ThP2S6 (P4_2/m), point defect V_S^{×} (2-fold site), 36-site supercell
functional: DFT-HSE06
theoretical widest band gap in the vicinity of the Fermi level: 3.090 eV
theoretical HOMO-LUMO energy gap ΔE_HL: 3.090 eV

scandium indium aluminum nitride (Sc4In2AlN7) (Imm2), point defect V_N^{×} (site 1 of 7), 28-site supercell
functional: DFT-HSE06
theoretical widest band gap in the vicinity of the Fermi level: 1.563 eV
theoretical HOMO-LUMO energy gap ΔE_HL: 0.000 eV

barium lead chloride (BaPbCl4) (P4/mmm), point defect V_Pb^{×}, 24-site supercell
functional: mBJ
theoretical widest band gap in the vicinity of the Fermi level: 4.865 eV
theoretical HOMO-LUMO energy gap ΔE_HL: 0.000 eV

Ge7SSe2Te4 (Cm), point defect Bi_Te (site 2 of 4), 1/12 substitution
functional: LAK
theoretical widest band gap in the vicinity of the Fermi level: 0.406 eV
theoretical HOMO-LUMO energy gap ΔE_HL: 0.000 eV

Bi2OS2 (Ibam), Pb substituting for Bi, 1 in 12
functional: DFT-HSE06
theoretical widest band gap in the vicinity of the Fermi level: 1.505 eV
theoretical HOMO-LUMO energy gap ΔE_HL: 0.000 eV
measured: Bi2OS2 (P4/nmm): optical gap 0.99 eV (from a Tauc plot that assumes a direct transition, at an unstated temperature, by diffuse reflectance, on a powder)

SiSe2 (P2_1/c)
functional: HSE06+D3(BJ)
theoretical widest band gap in the vicinity of the Fermi level: 3.189 eV
theoretical HOMO-LUMO energy gap ΔE_HL: 3.189 eV
measured: SiSe2 (phase not stated): band gap 2.4 eV

LiUBO5 (P2_1/c)
functional: vdW-DF-cx+U
theoretical widest band gap in the vicinity of the Fermi level: 3.079 eV
theoretical HOMO-LUMO energy gap ΔE_HL: 3.079 eV

thallium palladium bromide (Tl2PdBr4) (P4/mmm)
functional: DFT-HSE06
remark: doubtful
theoretical widest band gap in the vicinity of the Fermi level: 1.948 eV

Mo4SSeTe6 (Cm)
functional: optB88-vdW
theoretical widest band gap in the vicinity of the Fermi level: 0.376 eV
theoretical HOMO-LUMO energy gap ΔE_HL: 0.376 eV

KB2SbO6 (R-3), Mo substituting for Sb, 1 in 4
functional: r2SCAN+D3(BJ)-ATM
remark: doubtful
theoretical widest band gap in the vicinity of the Fermi level: 2.258 eV

ZrGe2Si3N8 (Imm2), point defect O_N (next to 1 Ge and 3 Si), 1/16 substitution
functional: r2SCAN+rVV10
theoretical widest band gap in the vicinity of the Fermi level: 2.158 eV
theoretical HOMO-LUMO energy gap ΔE_HL: 0.000 eV

Mg2Zn3SSe4 (R3m), point defect V_S^{×}, 40-site supercell
functional: DD-r2SCANH
theoretical widest band gap in the vicinity of the Fermi level: 2.861 eV
theoretical HOMO-LUMO energy gap ΔE_HL: 2.861 eV

wurtzite MgSe (P6_3mc), point defect Cl_Se, 1/18 substitution
functional: WC
theoretical widest band gap in the vicinity of the Fermi level: 2.539 eV
theoretical HOMO-LUMO energy gap ΔE_HL: 0.000 eV
measured: undoped MgSe (zinc blende, F-43m): band gap 4.05 eV (300 K)

CaC2-type BaO2, point defect Sc_Ba, x_Sc = 8.33%
functional: DFT-HSE06
theoretical widest band gap in the vicinity of the Fermi level: 2.509 eV
theoretical HOMO-LUMO energy gap ΔE_HL: 2.509 eV
total magnetization of the cell: 1 μ_B
maximum atom-resolved spin moment: 0.688 μ_B

hexagonal InGaO3, point defect Ni_Ga, 1/8 substitution
functional: r2SCAN+rVV10
theoretical widest band gap in the vicinity of the Fermi level: 0.701 eV
theoretical HOMO-LUMO energy gap ΔE_HL: 0.000 eV
measured: undoped InGaO3 (β-Ga2O3 type, C2/m): band gap 3.3 eV (approximate)

chalcopyrite-type CuPN2, point defect Rh_P, x_Rh = 25%
functional: r2SCAN+SOC
theoretical widest band gap in the vicinity of the Fermi level: 0.974 eV
theoretical HOMO-LUMO energy gap ΔE_HL: 0.171 eV

Lu2GeSiO7 (Cm)
functional: r2SCAN+rVV10
theoretical widest band gap in the vicinity of the Fermi level: 4.867 eV
theoretical HOMO-LUMO energy gap ΔE_HL: 4.867 eV

Y2ScInN4 (Pmm2), Al substituting for In, 1 in 4
functional: DFT-HSE06
theoretical widest band gap in the vicinity of the Fermi level: 1.754 eV
theoretical HOMO-LUMO energy gap ΔE_HL: 1.754 eV

LuAl3C3 (P63/mmc), neutral Al vacancy (3-fold site), 56-atom cell
functional: HSE12
remark: doubtful: a hybrid seldom loses a moment, so this one has probably kept a false state from its start
theoretical widest band gap in the vicinity of the Fermi level: 0.882 eV
theoretical HOMO-LUMO energy gap ΔE_HL: 0.000 eV
total magnetization of the cell: 0.000 μ_B
maximum atom-resolved spin moment: 0.002 μ_B

M-type LuTaO4
functional: B1WC
theoretical widest band gap in the vicinity of the Fermi level: 5.535 eV
theoretical HOMO-LUMO energy gap ΔE_HL: 5.535 eV

potassium sodium actinium iodide (KNa2AcI6) (R3), point defect I_i^{×}, 30-site supercell
functional: optB86b-vdW
theoretical widest band gap in the vicinity of the Fermi level: 3.294 eV
theoretical HOMO-LUMO energy gap ΔE_HL: 0.000 eV

zirconium titanium oxide (ZrTi2O6) (C2)
functional: DFT-r2SCAN
theoretical widest band gap in the vicinity of the Fermi level: 4.466 eV
theoretical HOMO-LUMO energy gap ΔE_HL: 4.466 eV

barium lanthanum oxide (BaLa2O4) (Cmcm), point defect La_Ba^{×}, 28-site supercell
functional: DFT-HSE06
theoretical widest band gap in the vicinity of the Fermi level: 3.667 eV
theoretical HOMO-LUMO energy gap ΔE_HL: 0.000 eV

potassium telluride (K2Te3) (Pnma), point defect Cs_K, 1/24 substitution
functional: DFT-HSE06
theoretical widest band gap in the vicinity of the Fermi level: 1.352 eV
theoretical HOMO-LUMO energy gap ΔE_HL: 1.352 eV

NaBi3O4Br2 (Amm2), point defect S_O, 1/12 substitution
functional: HISS+SOC
theoretical widest band gap in the vicinity of the Fermi level: 2.978 eV
theoretical HOMO-LUMO energy gap ΔE_HL: 2.978 eV

Cd4Zn2S3Te3 (P3m1), neutral Cd interstitial, 36-atom cell
functional: N12-SX
theoretical widest band gap in the vicinity of the Fermi level: 0.844 eV
theoretical HOMO-LUMO energy gap ΔE_HL: 0.844 eV

diamond-cubic Ge (Fd-3m), Ru substituting for Ge, 1 in 54
functional: HISS
theoretical widest band gap in the vicinity of the Fermi level: 1.069 eV
theoretical HOMO-LUMO energy gap ΔE_HL: 1.069 eV

AgCuCdSnSe4 (I-4), point defect Cl_Se, 1/20 substitution
functional: DFT-HSE06
theoretical widest band gap in the vicinity of the Fermi level: 0.693 eV
theoretical HOMO-LUMO energy gap ΔE_HL: 0.000 eV

Cd2Zn4SSe5 (Cm)
functional: TPSSh
theoretical widest band gap in the vicinity of the Fermi level: 1.797 eV
theoretical HOMO-LUMO energy gap ΔE_HL: 1.797 eV

ReO2F3 (P2_1/c), point defect Cl_O (site 2 of 2), 1/16 substitution
functional: DFT-HSE06
remark: doubtful
theoretical widest band gap in the vicinity of the Fermi level: 2.621 eV

W2Se3Te (Pmm2)
functional: HISS
theoretical widest band gap in the vicinity of the Fermi level: 1.307 eV
theoretical HOMO-LUMO energy gap ΔE_HL: 1.307 eV

intermetallic LiSrBi (P4/nmm), point defect Zn_Li, 1/8 substitution
functional: DFT-HSE06
theoretical widest band gap in the vicinity of the Fermi level: 0.298 eV
theoretical HOMO-LUMO energy gap ΔE_HL: 0.000 eV